{"compound": "WMo3S8", "space_group": "Pmm2", "system": "(010)-plane biaxial strain: -1.5%", "method": "PBE+D3(BJ)", "cell volume per atom [Å³/atom]": 16.9}
{"compound": "TaMoCo6", "space_group": "P-6m2", "system": "(0001)-plane biaxial strain: -0.75%", "method": "EAM (force field)", "cell volume per atom [Å³/atom]": 12.0}
{"compound": "In3Ga2P4As", "space_group": "R3m", "method": "GFN1-xTB (tight binding)", "G_Hill [GPa]": 29.40, "modulus of elasticity (Hill average) [GPa]": 77.15, "elastic modulus C11 [GPa]": 108.9, "elastic modulus C12 [GPa]": 47.35, "elastic modulus C13 [GPa]": 44.39, "elastic modulus C33 [GPa]": 127.0}
{"compound": "Co2Ge", "space_group": "Pnma", "method": "r²SCAN+rVV10", "net magnetic moment μ [μ_B/atom]": 0.58}
{"compound": "CaGe2", "space_group": "I4/mmm", "method": "DFT (r2SCAN)", "remark": "doubtful: it includes the strain energy of another functional's geometry", "ΔH_f [eV/atom]": -0.29}
{"compound": "Mg4SeTe3", "space_group": "P3m1", "method": "WC", "theoretical minimum direct band gap [eV]": 1.862}
{"compound": "Cs2Pb2Br3I3", "space_group": "Pmm2", "system": "fixed Cs2Pb2Cl3I3 cell", "method": "DFT (PBE)", "theoretical band-gap energy [eV]": 1.50, "expt.": "Cs2Pb2Br3I3 (alloy, Pnma): band gap = 2.17 eV (film, 295 K, optical absorption)"}
{"compound": "Na2MnNiF6", "space_group": "R-3", "method": "PBE+U", "largest atomic spin magnetic moment [Bohr magnetons]": 4.660}